DFT results

GdFeO3-type SRO, +4.5% shear strain between [010] and [001] by DFT-PBE => net magnetization 0.39 μB per atom; vs lab value: unstrained SrRuO3 (orthorhombic perovskite, Pnma): saturation moment per atom = 0.28 μB
AlBN2 (P3m1) by DFT-PBEsol => atomic volume 8.2 Å³/atom
PdIrSi (P-62m) by DFT (LDA) => crystal density 13.21 g/cm^3, mean NN distance 2.394 angstrom, lattice parameter a 6.230 angstrom, cell length c 3.665 angstrom, mean bond length between the Ir site and its 4 nearest neighbours 2.392 angstrom
niobium, at 2 GPa by DFT-PBE => lattice parameter a 3.292 angstrom, crystal density 8.647 g/cm^3, mean NN distance 2.851 angstrom, mean bond length between the Nb site and its 8 nearest neighbours 2.851 angstrom; vs lab value: Nb (Im-3m) at ambient pressure: density = 8.58 g/cm³ (298 K, from structural data); Nb (body-centred cubic, Im-3m) at ambient pressure: a = 3.3 Å (300 K, X-ray diffraction)
ZrNbTi2Si4 (Pmm2) by DFT (LDA) => DOS within ~0.2 eV of EF 0.555 states/eV per atom
BaSrRuO4 (I4mm) by SevenNet-0 (machine-learned potential) (remark: without LO-TO splitting) => highest Γ-point phonon frequency 490 1/cm
Zn2SnGeO6 (R3), +0.75% biaxial strain in the (0001) plane by GLLB-SC => calculated minimum direct energy gap 3.817 eV
Ga3AlP3As (P3m1) by GW (G₀W₀@PBE) => calculated minimum direct energy gap 1.852 eV